Compound	Symmetry	System	Functional	Result	measured
Ge2BiGaTe5	No. 156	-	DFT-LDA	atomic volume 27.6 A^3/atom	-
cubic InN	-	-	GFN1-xTB (tight binding)	atomic volume 17.4 A^3/atom	InN (P63mc): volume 15.39 Å³/atom (diffraction)
Ti2CaBaO6	No. 44	-	AM05	electron effective mass m* 0.91 m0	-
ScBiO3	No. 161	-1% equibiaxial strain in (0001)	GGA-PBEsol	atomic volume 13.3 A^3/atom	unstrained ScBiO3 (C2): volume 13.73 Å³/atom (diffraction)
Bi3Sb3Se4Te5	No. 8	-	PBE+D3(BJ)	formation energy from the elements -0.23 eV per atom	-
V2SiN2S2	No. 187	-	MACE-MPA-0 (machine-learned potential)	Hill-averaged shear modulus G_H 67.30 GPa; Hill-averaged Young's modulus 176.5 GPa; elastic modulus C11 266.0 GPa; elastic modulus C12 133.3 GPa; elastic modulus C13 74.67 GPa; elastic modulus C33 307.2 GPa	-
Zr2CN	No. 166	-	LAK	DOS within ~0.2 eV of E_F 0.232 states/eV per atom; mean Fermi speed 8.770 10⁵ m/s	-
GaInPAs	No. 6	-3% equibiaxial strain in (100)	PET-OMat-S (machine-learned potential)	energy relative to the unstrained structure 19.63 meV/atom; avg. in-plane stress (+ = tension) -4.357 GPa	-
SiO2	P6222	+3% biaxial strain in the (11-20) plane, other dimensions held	GGA-PBE	avg. in-plane stress (+ = tension) 8.421 GPa	-
GeZr2O6	No. 5	-	GW (G0W0 from PBE)	computed direct band gap 6.578 eV	-
MnSiO3	No. 15	-	PBE+U	max. atomic spin moment m_s 4.640 μ_B	-
MgLi7	No. 187	-	GGA-PBEsol	DOS within ~0.2 eV of E_F 0.493 states/eV per atom	-
Al2B2N3P	No. 25	at 2 gigapascals	rev-vdW-DF2	computed band gap 1.39 eV	-
WMoS4	-	two-dimensional structure, uniaxial strain ε_yy = +3%, y in-plane and ⊥ shortest lattice vector	GFN1-xTB (tight binding)	electron effective mass m* 0.46 m0	-
PdPtSi	No. 216	-	GGA-PBEsol	formation energy from the elements 0.00 eV per atom	-
SrCa2P2O8	No. 166	+3.6% uniaxial deformation along [0001]	HSE06@PBE	computed band gap 7.34 eV	-